Within DFT (PBEsol), Ga_Al (site 2 of 2) in Al2O8SnZn3 in Cm, #8 (1 of 4 replaced) is found to have a substitution energy E_sub of 2.76 eV.
Within DFT (PBE), a (10-10)-oriented surface of AlMg in R-3m, #166 (slab thickness = 6.1 Å) (remark: doubtful: it includes the strain energy of another functional's geometry) is found to have a γ_surf of 0.75 J/m^2.
A (100)-oriented surface of InN5Sc2Y2 in C2/m, #12 (slab thickness = 4.8 Å) was studied in DFT (PBEsol), where its work function equals 3.74 eV.
A (010)-oriented surface of AuCuSb in Pmm2, #25 (slab thickness = 10.5 Å) was studied in DFT (PBEsol), where its near-Fermi-level density of states (DOS, window half-width ≈ 0.2 eV) equals 0.379 states/eV per atom.
A (010)-oriented surface of Sn3Te2 in P21/m, #11 (slab thickness = 6.0 Å) was studied in DFT (PBE), where its ionization potential (IP) equals 4.28 eV.
Within PET-OMat-S+D3(BJ) (machine-learned potential), BiSbSeTe2 in P2/m is found to have a bulk modulus K of 35 GPa.
Within PET-OMAD-S+D3(BJ) (machine-learned potential), an atomically thin sheet of SSeW in R3m, #160 (2L) is found to have an energy of cleavage of 0.98 J/m^2.
As measured, bulk SnO2 (rutile, P42/mnm) has a band gap of 3.8 eV (powder, UV-vis-NIR diffuse reflectance). Within DFT (PBE), a (001)-oriented surface of rutile stannic oxide (slab thickness = 4.9 Å) is found to have a calculated band gap of 0.42 eV.
FeNi3 in Fm-3m, #225 was studied in DFT-LDA (remark: doubtful: it includes the strain energy of another functional's geometry), where its ΔH_mix from the Im-3m end members Fe and Ni equals -32.68 meV/atom.
Within DFT (r2SCAN), Co4Fe6NiPt in C2/m, #12 is found to have a magnetic moment per atom of 2.24 μ_B/atom.
Within PET-OMat-S (machine-learned potential), Si_As (site 1 of 2) in As2Ga3N in P3m1, #156 (1 of 8 replaced) is found to have a substitution energy E_sub of 1.13 eV.
Within PBE+rVV10L, a (001)-oriented surface of MgN2Ti in Pnma, #62 (slab thickness = 7.1 Å) is found to have an electron affinity of 2.83 eV.
Within DFT (r2SCAN), a (100)-oriented surface of HfW in Cmmm, #65 (slab thickness = 8.3 Å) is found to have a calculated band gap of 0.00 eV.
Within DFT (PBEsol), c-hafnium dioxide is found to have a highest Gamma-point phonon wavenumber of the calculated cell of 701.8 1/cm.
Within DFT (PBE), CoRu in P2/m, #10 is found to have a cell parameter a of 4.432 Å, a unit-cell parameter b of 2.609 Å, a unit cell dimension c of 6.359 Å, a density ρ of 10.84 g/cm³, an average nearest-neighbour interatomic distance of 2.538 Å and a β angle of the conventional unit cell of 90.32 degrees.
Within DFT (PBEsol), a (110)-oriented surface of CoFe2Ni in Pmmm, #47 (slab thickness = 4.0 Å) (remark: doubtful) is found to have a near-Fermi-level density of states (DOS, window half-width ≈ 0.2 eV) of 1.015 states/eV per atom and a spin polarisation of the electronic states near the Fermi level of -58.90 %.
Within DFT (PBEsol), the (10-11) surface of CaAl2Ge2 in P-3m1 (6.5 Å film) (remark: doubtful: it includes the strain energy of another functional's geometry) is found to have a γ_surf of 0.99 J/m^2.
Al4As3In2P3 in Cm, #8 was studied in AM05 (remark: doubtful: it includes the strain energy of another functional's geometry), where its E_form equals -0.37 eV atom⁻¹.
AlB2-type chromium diboride was studied in DFT (r2SCAN), where its magnetic moment per atom equals 0.64 μ_B/atom.
A (11-20)-oriented surface of CdSe2Zn in R3m, #160 (slab thickness = 8.3 Å) was studied in Stillinger-Weber (force field), where its γ_surf equals 0.83 J/m^2.
Within DFT (PBEsol), Pd4ZrSi in P-6 (remark: doubtful: it includes the strain energy of another functional's geometry) is found to have an E_form of -0.66 eV atom⁻¹.
Mo3S4Se2 in Cm was studied in PBE+D3(BJ), where its E_form equals -0.90 eV atom⁻¹.
An atomically thin sheet of Cl4Fe3InO4 was studied in DFT (r2SCAN) (remark: not the ground state; doubtful), where its work function equals 6.55 eV.
A (11-20)-oriented surface of Al2As5Ga2In in R3m, #160 (slab thickness = 6.1 Å) was studied in DFT (PBEsol), where its ionization potential (IP) equals 5.14 eV.